DFT results

Experiment gives CsSnI3 (Pnma) a volume of 43.59 Å³/atom (300 K, diffraction). At the PBE level, CsSnI3 [P4/mbm] shows a volume of 49 Å³ per atom.
Measurements on GaCsS2 (C2/c) find a volume of 30.83 Å³/atom (diffraction). According to PBE+D3, GaCsS2-mC16 [C2/c] has a volume of 32 Å³ per atom.